Crystal, Symmetry, System, Functional, Remark, Mean atomic volume [Å³ per atom], experiment
CoIrF6, P3, -, PBEsol, -, 11.7, -
gamma-InSe, R3m, -, rVV10, -, 30.6, -
MgGa2SiAs4, "Aem2, No. 39", -, r2SCAN, -, 23.1, -
C16H48Ge4In2P2, "P-1, No. 2", -, r2SCAN+D3(BJ), -, 10.2, -
MgAg2Sn, "P4/mmm, No. 123", -, LAK, -, 21.0, -
NbW7, "P4/mmm, No. 123", +3.6% uniaxial strain along [110], GFN1-xTB (tight binding), -, 16.9, -
V2Se3, R-3c, -, r2SCAN, not the ground state; doubtful, 18.5, -
Ti3RuPt2Si3, P3m1, -, MACE-MPA-0 (machine-learned potential), -, 17.1, -
CoZn6Pd, P4/mmm, at 5 GPa, PBEsol, -, 12.6, -
Mg6GaAl, P4/mmm, -, OFR2, -, 19.9, -
TiSiC2, "P6_3mc, No. 186", -1.5% uniaxial strain along [11-20], PBEsol, -, 11.5, -
C6H8N10O10, P-1, -, HSE06+D3, -, 10.1, "volume 10.11 Å³/atom (173 K, diffraction)"